r2SCAN+rVV10 predicts that NiTaF6 (C2/m) has a calculated E_gap of 0.21 eV.
Measurements on unstrained LaTiO3 (Pnma) find a volume of 12.52 Å³/atom (diffraction). DFT (r2SCAN) gives orthorhombic LaTiO3 (-0.8% uniaxial strain parallel to [001]) a mean atomic volume of 12.3 Å³/atom.
MACE-MPA-0 (machine-learned potential) gives Ti2Co3NiAl10 (Amm2) (+0.8% uniaxial strain parallel to [010]) an E_strain of 0.537 meV atom⁻¹ and an axial stress under uniaxial loading (tensile positive) of 1.542 GPa.
rev-vdW-DF2 predicts that In2AlTeSe2 (Cm) (-3% (001) biaxial strain, out-of-plane dimension fixed) has a calculated E_gap of 0.91 eV.